Computed values

## CaAuAl$_2$ [Cmcm], (001) surface, 7.0 Å film
r²SCAN results
remark: doubtful
density of states within about 0.2 eV of the Fermi level: 0.571 states/eV per atom

## CaZn$_2$Al$_2$ [I4/mmm], neutral antisite Ca on the Al sublattice, 25-atom cell, from the pure elements
HSE results
remark: doubtful: it includes the strain energy of another functional's geometry
formation energy: 1.76 eV

## As$_2$O$_3$ (arsenic(III) oxide) [C2]
r2SCAN+D3(BJ) results
volume: 16.7 Å³/atom
experiment: As2O3 (P21/c): volume 15.41 Å³/atom (diffraction)

## ZrPS [C2/m], Se-for-S substitution, 1 in 10
PET-OMat-S (machine-learned potential) results
substitution energy: 0.53 eV

## LaZnSi [P63/mmc], neutral Zn interstitial, 24-atom cell
MN15-L results
density of states within about 0.4 eV of the Fermi level: 0.443 states/eV per atom

## MgCoF$_5$ [C2/c], neutral vacancy on the Mg sublattice, 28-atom cell
r²SCAN results
remark: not the ground state
mean outward shift of the defect site's first shell of neighbours: 0.170 Å
largest shift of a host atom: 0.392 Å

## BiInTe$_3$ [P2$_1$/m], 2D form, 1 layer
HISS results
calculated smallest direct gap: 1.488 eV

## Sr$_2$Au$_3$Ag [Cm], (010) surface, 9.4 Å film
GGA-PBEsol results
work function: 3.47 eV

## BiInS$_3$ [Pnma]
HISS results
remark: doubtful
hole mass (harmonic mean over directions): 1.039 m_e

## PbAl2ZrO6 [P-3m1]
GGA-PBEsol results
bulk modulus: 162 GPa

## Al6C3N2 [R-3m]
optPBE-vdW results
calculated gap between filled and empty levels: 0.000 eV

## BaAu$_3$Si [C2/m], neutral vacancy on the Au sublattice (8-fold site), 30-atom cell, from the pure elements
r²SCAN results
formation energy: 0.34 eV

## Cs2TaBr6 [P-3m1], (0001) surface, 18.8 Å film
HSE results
work function: 3.35 eV

## Sb$_2$Se$_2$Te [R3m], Re-for-Sb substitution (next to 6 Se), 25% Re
r2SCAN+rVV10 results
remark: doubtful
net spin moment of the cell: 0.167 μB
largest spin moment on one atom: 0.135 μB

## orthorhombic WTiMo₂Se₈ [Imm2], neutral vacant Se site (site 4 of 4), calculated in a cell of 24 atoms
HSE results
density of states within about 0.4 eV of the Fermi level: 0.131 states/eV per atom

## KSnH [Ama2], (100) surface, 7.0 Å film
sX-LDA results
calculated band gap: 1.12 eV

## Ba₂LaRuO₆ [P1̄]
PBEsol+DMFT results
remark: not the ground state
largest lasting moment of a d shell in the paramagnet: 2.394 μB
largest instantaneous moment of a d shell: 2.706 μB

## Ti$_5$Si [Cmmm], (100) surface, 5.9 Å film
GGA-PBEsol results
work function: 4.02 eV

## MgGeSn$_2$O$_6$ [R3]
r2SCAN0 results
calculated widest gap near the Fermi level: 4.041 eV
calculated gap between filled and empty levels: 4.041 eV

## La$_5$NiTe$_2$ [Pbam], (100) surface, 4.0 Å film
GGA-PBEsol results
density of states within about 0.2 eV of the Fermi level: 1.570 states/eV per atom

## K2PdS2 [Cmc21]
PET-MAD-S 1.6 (machine-learned potential) results
volume: 24.8 Å³/atom

## ordered Hf$_{2.5}$Ti$_{0.5}$ZrO [I4/mmm]
TM results
remark: doubtful: it includes the strain energy of another functional's geometry
energy of mixing from Hf3ZrO and Ti3ZrO in the Pm-3m structure: 8.527 meV/atom

## Zr$_2$Pd$_2$AlSb [I-42d]
SevenNet-l3i5 (machine-learned potential) results
bulk modulus: 126 GPa

## SrAuGa$_2$Sn [Imm2], (100) surface, 8.7 Å film
GGA-PBEsol results
surface energy: 0.79 J/m2